[r2SCAN meta-GGA] cuprostibite (Cu₂Sb) (remark: doubtful: it includes the strain energy of another functional's geometry): formation energy = 0.02 eV per atom; vs experiment: formation enthalpy = -12 kJ/mol (thermochemical compilation)